Simulation summary

| Compound | Symmetry | System | experimental value | Method | Remark | Result |
|---|---|---|---|---|---|---|
| MgZn₄S₅ | R3m, no. 160 | - | - | PBEsol | - | calculated band-gap energy 2.18 eV |
| ZrSi | P63/mmc | +1.6% biaxial strain in the (0001) plane, other dimensions held | unstrained ZrSi (B27, Pnma): band gap 0 eV (metallic, no gap) | r²SCAN | - | calculated band-gap energy 0.00 eV |
| WMo2ReSe8 | P-6m2 | - | - | LDA | - | highest spin magnetic moment among all atomic sites 0.002 μ_B |
| La₂WO₆ | P2₁2₁2₁, no. 19 | +1% [010] uniaxial strain | - | r²SCAN | - | E(ε) − E(0) 0.448 meV/atom; uniaxial tensile stress (negative in compression) 1.289 GPa |
| HgZnGa4S8 | C2 | at 6 GPa | - | PBE | - | harmonic mean of the directional hole effective masses 0.406 mₑ |
| strontium zirconium oxide | Cm, no. 8 | - | - | PBE | - | conduction-band effective mass 1.36 mₑ |
| Fe₆CoPt | P4/mmm, no. 123 | +3% (001) biaxial strain | - | PBEsol | - | density of states within about 0.2 eV of the Fermi energy 0.620 states/eV per atom; degree of spin polarisation around EF -45.52 %; highest spin magnetic moment among all atomic sites 2.699 μ_B; mean in-plane stress σ∥ (positive = tensile) 6.372 GPa |
| Bi₂Se₂Te | - | ultrathin sheet, in-plane strain: -1.5%, biaxial | - | PBEsol+D3(BJ) | - | calculated minimum direct band gap 1.384 eV |
| TiWRh₄ | F4̄3m, no. 216 | - | - | SCAN | - | density of states within about 0.2 eV of the Fermi energy 1.474 states/eV per atom |
| TiWN₂ | R3̄m, no. 166 | - | - | r²SCAN | - | density of states within about 0.2 eV of the Fermi energy 0.504 states/eV per atom; mean carrier speed at the Fermi energy 6.004 10⁵ m/s |
| TlInAsBr | Fmmm | -2% biaxial strain in the (100) plane | - | PBEsol | - | mean atomic volume 27.0 Å^3/atom |
| Na2TaNbO6 | R3 | - | - | MACE-MPA-0 (machine-learned potential) | - | GH 57.58 GPa; VRH-averaged elastic modulus E 147.2 GPa; elastic constant C11 208.3 GPa; elastic constant C12 68.72 GPa; elastic constant C13 64.08 GPa; elastic constant C33 186.7 GPa |
| Nb₃S₄ | P6₃/m, no. 176 | - | - | r²SCAN | - | density of states within about 0.4 eV of the Fermi energy 0.433 states/eV per atom; GH 54.64 GPa; VRH-averaged elastic modulus E 137.1 GPa; elastic constant C11 140.3 GPa; elastic constant C12 44.14 GPa; elastic constant C13 75.54 GPa |
| In₄AlP₄As | Imm2, no. 44 | - | - | MACE-MPA-0 (machine-learned potential) | without LO-TO splitting | top zone-centre optical mode 373 cm-1 |
| body-centered cubic columbium | - | at a pressure of 4 GPa | Nb (Im-3m) at ambient pressure: volume 18.56 Å³/atom (diffraction) | vdW-DF-cx | - | mean atomic volume 17.2 Å^3/atom |
| BaPbSn₂Se₆ | P4/mmm, no. 123 | - | - | PBEsol | - | formation energy from the elements -0.47 eV atom⁻¹ |